crystal & space group & case & functional & result & lab value \\
\hline
FeGaO$_{3}$ (iron gallium oxide) & R32, no. 155 & at 4 GPa & DFT-HSE06 & theoretical E$_{g}$ (direct) 3.862 eV; largest single-site spin moment (m$_{max}$) 3.922 μB & FeGaO3 (Pc2_1n, Pna21) at ambient pressure: ordered moment 3.9 μB (for Fe, Fe1 site); FeGaO3 (rhombohedral, R3c): band gap 2.26 eV (film, nanostructure, UV-vis absorption) \\
Ac2ZnSn & Fm-3m & - & DFT-r2SCAN & theoretical VBM–CBM gap 0.00 eV & - \\
zinc-blende GaAs & F$\bar{4}$3m, no. 216 & - & GFN1-xTB (tight binding) & mean atomic volume 24.1 Å3/atom & volume 22.59 Å³/atom (diffraction) \\
GaBP$_{2}$ & P$\bar{4}$m2, no. 115 & - & DFT-r2SCAN & lowest Γ-point phonon frequency excluding acoustic modes (imaginary reported as negative) 180.0 cm⁻¹ & - \\